Compound, Symmetry, System, Functional, Remark, Result, measured
Ba2ZrHfO6, P4/mmm, -, SevenNet-0 (machine-learned potential), -, formation energy -3.35 eV/atom, -
ordered Mo0.5W0.5S2, "P-6m2, no. 187", "+2% biaxial strain parallel to (0001), zero out-of-plane strain", GFN1-xTB (tight binding), doubtful: it relaxed to a cell whose proportions differ from the given one's by over 8%, lowest ω_opt(Γ) (< 0 if imaginary) 20.67 1/cm, -
FeCuC2O6, "R-3, no. 148", under biaxial strain of -2.25% in the (0001) plane, CHGNet 0.3.0 (machine-learned potential), -, cell volume per atom 9.7 Å^3/atom, -
SnHfSi2O8, "Pmmm, no. 47", -, MACE-MPA-0 (machine-learned potential), -, Hill-averaged shear modulus G_H 110.7 GPa; polycrystalline Young's modulus (Hill) 281.8 GPa; Poisson's ratio from the Hill-averaged bulk and shear moduli 0.273; polycrystalline longitudinal elastic wave velocity v_l 7.472 km s⁻¹; transverse wave speed c_T in a polycrystalline solid 4.175 km s⁻¹; Debye temperature from elastic constants 632.2 K, -
LiRbFBr, "R3m, no. 160", -, SevenNet-l3i5+D3(BJ) (machine-learned potential), -, lowest ω_opt(Γ) (< 0 if imaginary) -69.05 1/cm, -
B3AlP2Sb2, "Amm2, no. 38", [100]–[010] shear strain: +3.6%, PET-OMAD-S (machine-learned potential), -, E_strain 2.744 meV atom⁻¹; shear stress σ_s 1.447 GPa, -
GaIn3P2As2, "R3m, no. 160", -, vdW-DF-C09, -, formation energy -0.19 eV/atom, -
Ba2AlTaO6 (barium aluminum tantalate), "P4/mmm, no. 123", under biaxial strain of +1% in the (001) plane, GGA-PBEsol, -, calculated bandgap 0.77 eV, -
InAlO3, "R3c, no. 161", -, SCAN, -, directionally averaged hole effective mass (harmonic mean) 2.748 m_e, -
Al12MoTaTi2, "P4/mmm, no. 123", [110]–[001] shear strain: +1.5%, EAM (force field), doubtful: it relaxed to a cell whose proportions differ from the given one's by over 8%, E_strain 0.350 meV atom⁻¹; shear stress σ_s 0.442 GPa, -
ordered Ge1.5Si1.5N4, "P-6, no. 174", "+2% biaxial strain parallel to (0001), zero out-of-plane strain", GGA-PBEsol, doubtful, directionally averaged hole effective mass (harmonic mean) 2.543 m_e; E_strain 13.74 meV atom⁻¹, -
AgHgAsS3, Cc, -0.8% biaxial strain in the (010) plane, GGA-PBE, -, cell volume per atom 23.4 Å^3/atom, unstrained AgHgAsS3 (Cc): volume 21.86 Å³/atom (diffraction)